CsAg3Ta12O32 in P222
functional: HSE06
formation energy from the elements: -2.61 eV/atom

Ti₅N₂(311̄) slab in C2/c
functional: r2SCAN+rVV10
specific surface energy: 2.77 J/m2

Cs₂Si₂Se₅(110) slab in C2/c
functional: r2SCAN+rVV10
specific surface energy: 0.25 J/m2

BaSe3 in P-421m, (001) surface
functional: r²SCAN
specific surface energy: 0.38 J/m2

SnNb₂Si(PO₄)₆ in R3
functional: r2SCANh
calculated direct band gap: 4.70 eV
calculated SOC-corrected band gap: 4.67 eV
calculated density: 3.35 g cm⁻³
signed distance to the hull of all other phases (positive above): -6 meV atom⁻¹

Zr2Ni2Pb in Cmmm, (010) surface
functional: r²SCAN
r²SCAN adsorption energy of OH: -1.85 eV
r²SCAN adsorption energy of Cl: -2.36 eV
r2SCAN adsorption energy of Cl relative to that of OH: -0.51 eV

Zr₄Os₂N(100) slab in Fd3̄m
functional: r²SCAN
WF: 3.29 eV

CuGa₅Te₈ in P4̄2m
functional: r2SCAN+rVV10
calculated density: 5.72 g cm⁻³
signed distance to the hull of all other phases (positive above): 7 meV atom⁻¹
crystal binding energy relative to isolated atoms: 3.17 eV/atom

Ti₇TaN₈ in Fm3̄m
functional: r²SCAN
modulus of elasticity in shear: 198 GPa
tensile modulus: 488 GPa

Cu₂ZnSiTe₂Se₂ in C2
functional: r²SCAN
volume per atom: 23.8 A^3/atom

TiGe(001) slab in Pnma
functional: r2SCAN+rVV10
WF: 4.18 eV

UHf4C5 in R-3m, neutral C vacancy
functional: r²SCAN
vacancy-induced Δμ_tot: 1.62 μ_B

LuSn₃ in Cmcm
functional: r²SCAN
mean E_vac for a set of vacancies: 1.17 eV

α-MoCl₅
functional: r2SCAN+U+rVV10
volume per atom: 25.1 A^3/atom
experiment: volume 25.90 Å³/atom (diffraction)

MgZnSi₂As₄ in I4̄, Si-site Bi (Bi(Si))
functional: r2SCAN, against HSE06's band edges
EC − ED: 0.97 eV
acceptor ionisation energy (EA − EV): 1.36 eV
deepest defect transition level, from the nearer of the VBM and CBM: 0.84 eV

HfTeO₅(102̄) slab in C2/c
functional: r²SCAN
specific surface energy: 1.08 J/m2